Within r2SCAN, corrected for spin-orbit coupling, sodalite-type Ca4Al6WO16 in I-43m, no. 217 is found to have a calculated smallest direct band-gap energy Eg,dir of 4.50 eV.
Within HSEsol, cubic ZrO2 in Fm-3m, no. 225 is found to have a calculated smallest direct band-gap energy Eg,dir of 5.41 eV. Experimentally, ZrO2 (monoclinic, P21/c) has a smallest direct gap of 5.3 eV (electron energy loss spectroscopy).
Within vdW-DF2, orthorhombic NaNO2 in Imm2, no. 44 is found to have a calculated smallest direct band-gap energy Eg,dir of 2.57 eV. Measurements on it find an optical gap of 3.22 eV (77 K, optical absorption onset).
Within LAK, Cs2AgInCl6 double perovskite (cell and ions relaxed in r2SCAN+rVV10) is found to have a calculated smallest direct band-gap energy Eg,dir of 2.00 eV.
Within B3LYP, pyrite-type MnTe2 is found to have a calculated smallest direct band-gap energy Eg,dir of 1.43 eV.
Within PBE0, orthorhombic indium telluride In2Te3 in Imm2, no. 44 (cell and ions relaxed in r2SCAN+rVV10) is found to have a calculated smallest direct band-gap energy Eg,dir of 1.59 eV. In experiments on In2Te3 (F-43m), the smallest direct gap is 1.14 eV (298 K).
Within GGA-PBEsol, monazite-type SrSeO4 is found to have a calculated smallest direct band-gap energy Eg,dir of 3.79 eV.
Within MS2, tetragonal LaCuOSe in P4/nmm, no. 129 is found to have a calculated smallest direct band-gap energy Eg,dir of 1.65 eV. Experimentally, LaCuOSe (P4/nmm) has a band gap of 2.82 eV.
LiLuF4 in I41/a was studied in MS2, where its calculated smallest direct band-gap energy Eg,dir equals 7.50 eV. When it is measured, the band gap is 10.4 eV (scheelite, single crystal).
HfB2O5 in P21/c was studied in HSE06+D3, where its calculated smallest direct band-gap energy Eg,dir equals 6.46 eV.
NaAsS2 in P21/c (on the r2SCAN structure) was studied in r2SCAN0, where its calculated smallest direct band-gap energy Eg,dir equals 2.81 eV. Measurements on it find a band gap of 2.23 eV.
orthorhombic LaInO3 (structure from r2SCAN relaxation) was studied in B3LYP, where its calculated smallest direct band-gap energy Eg,dir equals 4.64 eV.
Within PBEsol-1/2, cotunnite-type PbBr2 in Pnma, no. 62 (cell and ions relaxed in r2SCAN+rVV10) is found to have a calculated smallest direct band-gap energy Eg,dir of 4.75 eV. Measurements on it find a band gap of 4.23 eV (from exciton spectrum).
RbAuCl4 in C2/c was studied in HSE06, where its calculated smallest direct band-gap energy Eg,dir equals 3.38 eV.
Within LAK, scheelite CaWO4 (structure from r2SCAN relaxation) is found to have a calculated smallest direct band-gap energy Eg,dir of 4.79 eV.
Sm2Ti2O5S2 in I4/mmm was studied in r2SCANh (remark: 4f levels left out), where its calculated smallest direct band-gap energy Eg,dir equals 1.85 eV. Experimentally, Sm2Ti2O5S2 (I4/mmm) has a band gap of 2.13 eV.